Zr2CN (100) surface [No. 129], 9.8 Å film by PBEsol => mean nearest-neighbor separation 2.213 Å, z_max − z_min of the slab's atomic positions 8.068 Å, minimum interatomic distance 2.137 Å
CdHgZnS3 [No. 156], neutral missing cadmium atom (V_Cd) (site 2 of 2), 36-atom cell by BLYP (remark: doubtful: the moment doesn't fit the electron count, so bands are partly filled on this k-mesh) => total spin magnetic moment of the cell 1.366 μB, maximum atom-resolved spin moment 0.170 μB
TiO2-II [Pbcn], neutral Ti vacancy, 24-atom cell, O-rich by SevenNet-l3i5+D3(BJ) (machine-learned potential) => formation energy 5.90 eV
TiNiSi (001) surface [No. 129], 12.4 Å film by PBE => electronic density of states near the Fermi level (within about 0.2 eV) 0.557 states/eV per atom
Si [R-3m], neutral Cu interstitial, under -2% of biaxial strain in the (111) plane, 32-atom cell, from the pure elements by SevenNet-0 (machine-learned potential) => formation energy 0.74 eV
zincblende cadmium telluride (110) surface [No. 216], 9.3 Å film by HSE06@PBE => conduction band minimum below the vacuum level 3.69 eV; vs experiment: CdTe (F-43m): electron affinity = 4.28 eV
Zn4TeS2Se [No. 6] by PET-OMAD-S (machine-learned potential) => mean atomic volume 22.1 Å³ per atom
zincblende gallium nitride [No. 216] by PBEsol => mean atomic volume 11.4 Å³ per atom; vs experiment: GaN (P63mc): volume = 11.52 Å³/atom (diffraction)
TaNbW2Mo2 (010) surface [No. 38], 9.0 Å film by LDA (remark: doubtful: it includes the strain energy of another functional's geometry) => surface energy 3.15 J/m^2
CuO [P42/mmc], (101) surface, 10.3 Å film by PBE => surface energy 0.60 J/m^2
aluminum diboride (11-20) surface [No. 191], 10.5 Å film by PBE => electronic density of states near the Fermi level (within about 0.2 eV) 0.168 states/eV per atom
CdBiS2Br (100) surface [No. 12], 13.2 Å film by HSE03 => conduction band minimum below the vacuum level 4.17 eV
SnGeSb2Se5 [No. 8] by PBE => average distance between Se and its 4 nearest neighbours 2.891 Å
Si3CGe2 (100) surface [No. 119], 7.3 Å film, hydrogen-capped by PBEsol => z_max − z_min of the non-H nuclei in the slab 5.678 Å, smallest separation between two non-hydrogen atoms 1.992 Å
Hf2ZrSeS5, sheet by r²SCAN => conduction band minimum below the vacuum level 5.15 eV
AgLi [No. 166] by PBEsol => electronic density of states near the Fermi level (within about 0.4 eV) 0.284 states/eV per atom, direction-averaged Drude plasma frequency 7.657 eV, Drude plasma frequency for light polarized in the basal plane 7.655 eV, free-carrier plasma energy in the c direction 7.661 eV, direction-averaged ρλ 9.438 10⁻¹⁶ Ω m², ρ0λ within the basal plane 9.421 10⁻¹⁶ Ω m²
demicheleite-(I) (bismuth sulfoiodide) [No. 62], (010) facet, 6.2 Å film by r²SCAN => conduction band minimum below the vacuum level 4.03 eV; vs experiment: BiSI (Pnma): electron affinity = 4.3 eV (film, nanostructure, UPS ionisation energy minus optical gap)
tantalum, film with its surfaces parallel to the (110) planes, about 9 Å thick, with Mo for the outermost Ta by PBE => electronic density of states near the Fermi level (within about 0.2 eV) 0.965 states/eV per atom
Ba2ZrTiO6 [Fm-3m] by PBE => max. Γ phonon freq. (computed cell) 739.5 cm-1
face-centered cubic platinum by SevenNet-0 (machine-learned potential) => mean atomic volume 15.8 Å³ per atom; vs experiment: volume = 15.09 Å³/atom (diffraction)
ReFe3 (0001) surface [No. 194], 4.0 Å film by PBE => magnetic moment 0.60 Bohr magnetons per atom
NaCl-type strontium sulfide (110) surface, 4.2 Å film by r²SCAN => surface energy 0.78 J/m^2
SrSnS3 (010) surface [No. 62], 3.9 Å film by PBE => calculated minimum direct band gap 2.642 eV
ordered Ga0.5Al0.5As [No. 156], magnesium dopant on an aluminum site (Mg_Al) (site 3 of 3), 1 in 9 by PBEsol => substitution energy E_sub 0.72 eV
TaWMo2P4 [No. 8], neutral missing phosphorus atom (V_P) (next to 3 Mo, 1 Ta and 2 W), 24-atom cell by LDA => electronic density of states near the Fermi level (within about 0.4 eV) 0.537 states/eV per atom
K2TaNbO6 [No. 225], calcium dopant on a potassium site (Ca_K), 1 in 6 by PBEsol (remark: doubtful: it includes the strain energy of another functional's geometry) => substitution energy E_sub -1.87 eV
zincblende indium antimonide by HSE06 => calculated E_gap 0.00 eV; vs experiment: band gap = 0.17 eV (sphalerite, 300 K, direct)
YLuScAlO6 [R3] by MACE-MPA-0 (machine-learned potential) => E_f -3.51 eV atom⁻¹
ordered Cd0.5Zn0.5S [No. 115] by PET-OMat-S+D3(BJ) (machine-learned potential) => mean atomic volume 22.2 Å³ per atom
LaPd2Sb2 [P4/nmm], (100) surface, 4.6 Å film by PBEsol => vacuum work function 4.31 eV
Al3GaP4 [P-43m] by PBE (remark: doubtful) => electron effective mass 0.42 m0
Ga3NAs2 (100) surface [No. 44], 7.5 Å film by MACE-MPA-0 (machine-learned potential) => surface energy 0.41 J/m^2